DFT results

Compound, Space group, System, measured, Method, Remark, Formation energy [eV per atom]
Ba3In2O3Te3, No. 44, -, -, r2SCAN meta-GGA, -, -1.60
Cu2PbGeSe4, No. 82, -, -, DFT (PBE), -, -0.22
MgHgTe2, No. 160, -, -, r2SCAN meta-GGA, -, -0.62
Sn5Ge7, No. 143, -, -, PW91, doubtful: it includes the strain energy of another functional's geometry, 0.06
LaCoNi8In2, No. 127, -, -, DFT (PBE), -, -0.19
GeSi4C4Sn, No. 44, -, -, DFT (PBEsol), -, 0.22
Ga2AlN3, No. 186, -, -, PBE+D3(BJ), -, -0.90
Na2WO4, Fd-3m, -, formation enthalpy -1547 kJ/mol, r2SCAN meta-GGA, doubtful: it includes the strain energy of another functional's geometry, -2.34
SnGe, No. 156, -, -, PET-OMat-S (machine-learned potential), -, 0.07
cubic caesium tin iodide, -, -, -, SevenNet-0+D3(BJ) (machine-learned potential), -, -1.25
Sn5Ge3, Cm, Cm order with 38% unlike pairs, -, r2SCAN+D3(BJ), doubtful: it includes the strain energy of another functional's geometry, 0.09
In4BAlAs5P, No. 8, -, -, PET-OMat-S (machine-learned potential), -, -0.11
Mo2WS5Se, No. 156, -, -, DFT-LDA, doubtful: it includes the strain energy of another functional's geometry, -1.07
TiAl, R-3m, -, "TiAl (P4/mmm): formation enthalpy -70.2 kJ/mol, or -0.3638 eV/atom", DFT-LDA, -, -0.21
B2 SrCd, -, -, -, MACE-MPA-0 (machine-learned potential), -, -0.34
NaEuTl2, P4/mmm, -, -, SevenNet-l3i5 (machine-learned potential), -, -0.27
Li2TaNbO6, No. 146, -, -, r2SCAN meta-GGA, doubtful: it includes the strain energy of another functional's geometry, -2.84
CsRbSnI6, No. 131, -, -, DFT (PBEsol), -, -1.10
IrSn4, Ccce, -, -, DFT (PBEsol), -, -0.25
In2TeS, No. 46, -, -, DFT (PBE), -, -0.41
Fe2BSb, No. 4, -, -, r2SCAN meta-GGA, doubtful: it includes the strain energy of another functional's geometry, 0.29
tetragonal yttrium oxide fluoride, -, -, "YOF (R-3m): formation enthalpy -1235 kJ/mol, or -4.266 eV/atom (powder, 298 K, oxide melt drop solution calorimetry)", DFT (PBEsol), -, -3.95
Al3B4N7, No. 8, -, -, rVV10, -, -0.98
TiTaGe2, No. 123, -, -, SCAN, doubtful: it includes the strain energy of another functional's geometry, -0.22
lead zirconate titanate 50/50, No. 160, -, -, DFT (PBE), doubtful: it includes the strain energy of another functional's geometry, -2.37
MnFePd, P3m1, -, -, DFT-LDA, -, 0.08
potassium metasilicate, No. 15, -, "K2SiO3 (phase not stated): formation enthalpy -1548.1 kJ/mol, or -2.6741 eV/atom (single crystal, 298.15 K, HF solution calorimetry)", rev-vdW-DF2, doubtful: it includes the strain energy of another functional's geometry, -2.26
Cd3Zn3SSe5, No. 156, -, -, optB88-vdW, -, -0.68
HfSi3O8, R3m, -, -, revPBE, -, -2.69
K2TlIn, No. 216, -, -, AM05, -, -0.04
Zr3Si3N8, No. 174, -, -, PET-OMAD-S (machine-learned potential), -, -1.21
CoPdNi2Ge4, No. 6, -, -, DFT (PBE), doubtful: it includes the strain energy of another functional's geometry, -0.30